Simulation summary

DFT (PBEsol) gives a P-on-S substitution (next to 2 Cd and 4 Mg) in magnesium cadmium sulfide (MgCdS₂) in P4/mmm (1 in every 16 substituted) a calculated gap between the highest occupied and lowest unoccupied levels of 0.000 eV.
r2SCAN meta-GGA predicts that rock-salt MgO has a lattice constant a of 4.204 Å. In experiments on MgO (Fm-3m), a = 4.212 Å (powder, 298 K, fine-grained sample, X-ray camera).
LAK gives a neutral O vacancy (next to 1 Sc and 2 Ta) in scandium tantalum oxide (ScTaO₄) in Cmmm (vs. pure elements, 24 atoms/cell) (remark: doubtful: it includes the strain energy of another functional's geometry) a formation energy of 6.91 eV.
optB86b-vdW predicts that the (100) facet of K-Au compound K₂Au₃ in Immm (4.8 Å slab) has a work function of 3.63 eV.
vdW-DF-C09 predicts that a neutral Ge vacancy in Ge2N2O in Cmc21 (30-atom cell) has a net spin magnetisation per cell of 4 μ_B and a maximum atom-resolved spin moment of 0.903 μ_B.
DFT-LDA predicts that FeB in I41/amd has a N(E) within ~0.2 eV of EF of 0.687 states/eV per atom, a spin polarisation in the vicinity of the Fermi level of -71.25 % and a maximum atom-resolved spin moment of 1.441 μ_B. In the lab, FeB (Pnma) shows an ordered moment of 1.1 μB (for Fe, 4 K, magnetisation).
GFN1-xTB (tight binding) predicts that a sheet of B2PN has a highest zone-center phonon frequency of the computed cell of 1177 cm-1.
DFT (PBE) predicts that copper nickel rhodium sulfide (CuNiRh₄S₈) in F-43m (remark: doubtful: the average over energy may be far from the value at the Fermi level itself, and can even change the other way) has a N(E) within ~0.4 eV of EF of 0.607 states/eV per atom.